Within r2SCAN+rVV10, Ag2BiGeO5 (space group P-1) is found to have a cell volume per atom of 14.6 Å³/atom. tetragonal Ba2SrFeN3 (space group P4/nmm) was studied in DFT-r2SCAN, where its cell volume per atom equals 21.1 Å³/atom. LaBi3O6 (space group P2/c) was studied in r2SCAN+rVV10, where its cell volume per atom equals 18.1 Å³/atom. Within r2SCAN+rVV10, orthorhombic KMoO2(PO4) (space group Fddd) is found to have a cell volume per atom of 14.5 Å³/atom. Within r2SCAN+rVV10, Hf2O3Se (space group R-3m) is found to have a cell volume per atom of 14.8 Å³/atom. trigonal MnInO2(BO3) (space group P3) was studied in r2SCAN+U, where its cell volume per atom equals 10.0 Å³/atom. Within r2SCAN+rVV10, monoclinic Si2O3(SO3) (space group C2/m) is found to have a cell volume per atom of 13.3 Å³/atom. CaTi2CN2 (space group P-3m1) was studied in DFT-r2SCAN, where its cell volume per atom equals 11.0 Å³/atom. Within DFT-r2SCAN, LaMnGa (space group P4/nmm) is found to have a cell volume per atom of 23.6 Å³/atom. triclinic Ba3RuP3 (space group P-1) was studied in DFT-r2SCAN, where its cell volume per atom equals 30.2 Å³/atom. Within DFT-r2SCAN, monoclinic FeCoAl3 (space group P2/m) is found to have a cell volume per atom of 12.5 Å³/atom. ScZr3N5 (space group P63/mmc) was studied in DFT-r2SCAN, where its cell volume per atom equals 14.4 Å³/atom. Within r2SCAN+U, monoclinic Mn4W2O9 (space group Cc) is found to have a cell volume per atom of 11.6 Å³/atom. Within DFT-r2SCAN, trigonal SrSb2Te4 (space group P-3m1) is found to have a cell volume per atom of 34.9 Å³/atom. orthorhombic Pb3O4 (space group Pbam) was studied in r2SCAN+rVV10, where its cell volume per atom equals 18.1 Å³/atom. Measurements on it find a volume of 18.21 Å³/atom (240 K, diffraction). Ti4NbMoAl2 (space group Amm2) was studied in DFT-r2SCAN, where its cell volume per atom equals 16.3 Å³/atom. Within DFT-r2SCAN, monoclinic Ba2Y2S5 (space group P21/m) is found to have a cell volume per atom of 27.9 Å³/atom. Within DFT-r2SCAN, hexagonal BaIr6B4 (space group P6/mmm) is found to have a cell volume per atom of 14.7 Å³/atom. Within r2SCAN+U, orthorhombic Al2VBO6 (space group Pnma) is found to have a cell volume per atom of 8.7 Å³/atom. Within r2SCAN+U, orthorhombic Mg2FeGaMo2O8 (space group Pmma) is found to have a cell volume per atom of 11.2 Å³/atom. tetragonal TiNi4P2 (space group P42/mnm) was studied in DFT-r2SCAN, where its cell volume per atom equals 11.5 Å³/atom. Within DFT-r2SCAN, triclinic Ca4C3 (space group P-1) is found to have a cell volume per atom of 21.7 Å³/atom. Mg2Fe2SnRu2O12 (space group C2/m) was studied in DFT-r2SCAN, where its cell volume per atom equals 10.8 Å³/atom. Within DFT-r2SCAN, Mg2ScN2H (space group P-3m1) is found to have a cell volume per atom of 11.2 Å³/atom.